{"compound": "PdRhMn2", "space_group": "Fm-3m, #225", "method": "PBE", "cell volume per atom [A^3/atom]": 14.5}
{"compound": "Ag2S", "space_group": "P42/nnm", "method": "HSE06", "calculated band gap E_g [eV]": 1.49, "experiment": "Ag2S (P21/c): band gap 1.14 eV"}
{"compound": "NaHf2N3", "space_group": "Immm", "method": "r2SCAN", "magnetic moment per atom [μB per atom]": 0.00}
{"compound": "NH4PCl4", "space_group": "P-1, #2", "method": "r2SCAN+D4", "D_calc [g cm⁻³]": 1.65, "decomposition energy (negative if stable) [meV atom⁻¹]": 25}
{"compound": "zinc hexafluorostannate", "space_group": "R-3, #148", "method": "PBE", "D_calc [g cm⁻³]": 4.20, "decomposition energy (negative if stable) [meV atom⁻¹]": -80, "cohesive energy of the solid [eV atom⁻¹]": 3.82}
{"compound": "Au2BaF4", "space_group": "P4/mmm, #123", "method": "HSE06", "calculated band gap E_g [eV]": 2.24}
{"compound": "hydrogen chloride phase III", "method": "CCSD(T) on pairs of molecules (with Hartree-Fock, MP2 and D4 for the rest)", "CCSD(T) lattice energy [kJ mol⁻¹]": 23.2}
{"compound": "Ba3ThZr2O9", "space_group": "P321", "method": "r2SCAN", "D_calc [g cm⁻³]": 6.67, "decomposition energy (negative if stable) [meV atom⁻¹]": 46, "cohesive energy of the solid [eV atom⁻¹]": 6.84}
{"compound": "cubic RbNiF3", "space_group": "Pm-3m", "method": "PBE", "cell volume per atom [A^3/atom]": 14.0, "experiment": "RbNiF3 (P63/mmc): volume 14.10 Å³/atom (diffraction)"}
{"compound": "cesium tungstate", "space_group": "C2/m, #12", "method": "r2SCAN+rVV10", "shear modulus [GPa]": 9, "elastic modulus (E) [GPa]": 25}
{"compound": "ordered Cs2K0.5Li0.5GaF6", "space_group": "R-3m, #166", "method": "r2SCAN", "magnetic moment per atom [μB per atom]": 0.00}
{"compound": "FeLiSi2O6", "space_group": "P-4, #81", "method": "r2SCAN+U", "enthalpy of formation [eV atom⁻¹]": -2.58}
{"compound": "NaAu2", "space_group": "P63/mmc", "method": "r2SCAN", "shear modulus [GPa]": 24, "elastic modulus (E) [GPa]": 67}
{"compound": "AlMn3TlO8", "space_group": "R-3m, #166", "method": "r2SCAN+rVV10", "calculated band gap E_g [eV]": 1.81}
{"compound": "lead manganite", "space_group": "R-3, #148", "method": "r2SCAN+U+rVV10", "magnetic moment per atom [μB per atom]": 0.00}
{"compound": "GaAgP2Se6", "space_group": "P-31c, #163", "method": "HSE06", "calculated E_g (direct) [eV]": 1.51, "experiment": "GaAgP2Se6 (α, orthorhombic, Pbca): band gap 2.6 eV"}